| formula | symmetry | case | functional | volume [Å3/atom] | expt. |
|---|---|---|---|---|---|
| C14 TiMn2 | - | - | PET-OMat-S (machine-learned potential) | 13 | volume 13.27 Å³/atom (diffraction) |
| SrCo4B | #62 | - | DFT-PBE | 13 | - |
| Hf3TiS8 | P-3m1 | - | rVV10 | 22 | - |
| LaAsTe | #62 | +1.2% (001) biaxial strain | DFT (r2SCAN) | 29 | unstrained LaAsTe (Pnma): volume 28.05 Å³/atom (153 K, diffraction) |